DFT results

Compound  Symmetry  System  measured  Functional  Remark  Result
Gd₃ScO  Pm-3m  pressurized to 3 GPa  -  AM05+U  not the ground state  cell volume per atom 22.1 Å³ per atom
Ca₃GaO  Pm-3m  -  -  r2SCAN  doubtful  lowest zone-centre optic mode frequency (negative when imaginary) 106.1 cm⁻¹
Au₅Pt  P4/mmm  -  -  PET-OMAD-S (machine-learned potential)  -  cell volume per atom 16.6 Å³ per atom
In5NP4  R3m  -  -  PBEsol  -  cell volume per atom 23.3 Å³ per atom
Ga5N3As2  R3m  -  -  HSE06  -  cell volume per atom 15.5 Å³ per atom
Hf₆NiSb₂  P-62m  -  -  PET-OMat-S (machine-learned potential)  -  lowest zone-centre optic mode frequency (negative when imaginary) 75.55 cm⁻¹
YMnNiGe₂  F222  -  -  BEEF-vdW  -  cell volume per atom 17.1 Å³ per atom
Zr₃Ge₃N₈  R-3m  -  -  r2SCANh  -  calculated E_g (direct) 2.605 eV
PtTe₅  P2/m  sheared by +2.25% between the [010] and [100] axes  -  rMS-RPBEl  -  calculated E_g 0.00 eV
MgZnCd₂Te₄  Cm  +3% (010) biaxial strain  -  GW (G0W0@r2SCAN)  -  calculated E_g 1.88 eV
PrGaSe2  Pm  -  -  HSE06  -  maximum site-projected spin moment 1.914 Bohr magnetons
Gd₃ScS  Pm-3m  -  -  r2SCAN  -  lowest zone-centre optic mode frequency (negative when imaginary) 56.94 cm⁻¹
CsKPH  P3m1  -  -  B1WC  -  calculated E_g (direct) 2.284 eV
Ga₂AlSb₂As  Imm2  -  -  LMBJ  -  harmonic mean of the directional hole effective masses 0.174 m_e
AgAlO2  P63/mmc  +2.25% uniaxial strain along [1-100]  -  AM05  -  elastic strain energy 4.228 meV atom⁻¹; uniaxial stress (tension positive) 5.653 GPa
LaAlSn  P-6m2  -  -  LDA  -  density of states within about 0.2 eV of the Fermi energy 0.205 states/eV per atom
Ge₃Si₂C  P3m1  -  -  LDA  -  cell volume per atom 17.8 Å³ per atom
SrAg₂SiS₄  I222  -  -  PBEsol  -  CBM effective mass 0.26 m_e
Hf₃SSeTe₄  P3m1  -  -  rVV10  -  bulk modulus B 31 GPa
CaMgPd₂O₆  Amm2  -  -  HSE06  -  cell volume per atom 10.5 Å³ per atom
germanium disulfide (GeS₂)  I-42d  uniaxially strained by +2.4% along [110]  -  PBEsol on HSE06 bands + spin-orbit coupling  -  300 K electron mobility averaged over x, y and z 14.22 cm²/(V s); electron mobility μ_e in the loading direction at T = 300 K 11.75 cm²/(V s); electron mobility μ_e at 300 K averaged over directions normal to the stress axis 15.45 cm²/(V s); hole mobility μ_h at 300 K (averaged over directions) 34.99 cm²/(V s); longitudinal hole mobility μ_h (along the stress, T = 300 K) 30.18 cm²/(V s); 300 K mobility of holes averaged over directions perpendicular to the stress 37.40 cm²/(V s)
Cd₅Se₄Te  I4/mmm  -  -  HSE06  -  cell volume per atom 24.1 Å³ per atom
SrTaP₂O₈  C2/m  keeping the SrVP₂O₈ lattice  -  TASK  -  density of states within about 0.4 eV of the Fermi energy 0.226 states/eV per atom
CuInS2  R3m  -  CuInS2 (I-42d): formation enthalpy = -222 kJ/mol, or -0.574 eV per atom (give or take 0.034, from 902 to 1,110 K, by Knudsen-cell mass spectrometry)  PBEsol  -  ΔH_f -0.45 eV/atom